{"compound": "B1 N1", "space_group": "P-6m2", "system": "[1-100] axis strained uniaxially by +3%", "observed": "B1 N1 (hexagonal layered, P63/mmc): smallest direct gap = 6.36 eV (film, 300 K, photocurrent excitation spectroscopy)", "method": "DD-r2SCANH", "calculated lowest direct bandgap [eV]": 6.734}
{"compound": "ordered CdAl1.5Ga0.5Te4", "space_group": "C2", "method": "LAK", "calculated lowest direct bandgap [eV]": 2.242}
{"compound": "Fe1 Si2", "space_group": "Cmce", "system": "(010) plane strained biaxially by -2%", "observed": "unstrained Fe1 Si2 (β, Cmce): smallest direct gap = 0.85 eV", "method": "DSH", "calculated lowest direct bandgap [eV]": 1.597}
{"compound": "O1 Zn1", "space_group": "P3m1", "observed": "O1 Zn1 (P63mc): band gap = 3.2 eV (bulk)", "method": "DFT-PBEsol", "calculated lowest direct bandgap [eV]": 0.641}
{"compound": "Cs2NiIClBr2", "space_group": "Pm", "method": "DFT-r2SCAN", "calculated lowest direct bandgap [eV]": 0.911}
{"compound": "Bi1 O3 Sc1", "space_group": "Cc", "method": "B3PW91", "calculated lowest direct bandgap [eV]": 4.313}
{"compound": "CsAgPdSe2", "space_group": "Imm2", "system": "on the lattice of CsKPdSe2", "method": "DFT-r2SCAN", "calculated lowest direct bandgap [eV]": 0.509}
{"compound": "Ag15 Cl3 P4 S16", "space_group": "I-43d", "system": "(110) plane strained biaxially by +3%", "method": "DFT-HSE06", "calculated lowest direct bandgap [eV]": 2.443, "strain energy per atom [meV/atom]": 7.026, "mean biaxial stress (tension positive) [GPa]": 1.698}
{"compound": "TaNbI6Br2", "space_group": "C2", "system": "+1.5% uniaxial strain along [010]", "method": "r2SCAN+D3(BJ)", "calculated lowest direct bandgap [eV]": 0.662}
{"compound": "Sr1 Te3", "space_group": "P-42_1m", "system": "external pressure of 1 GPa", "method": "DFT (LDA)", "calculated lowest direct bandgap [eV]": 0.789}
{"compound": "Cd3 Pb1 S3 Se1", "space_group": "R3m", "system": "external pressure of 2 GPa", "method": "LAK", "calculated lowest direct bandgap [eV]": 1.687}
{"compound": "Pt1 S2 Se2 Sn1", "space_group": "Pm", "method": "evGW0@PBEsol", "calculated lowest direct bandgap [eV]": 1.087}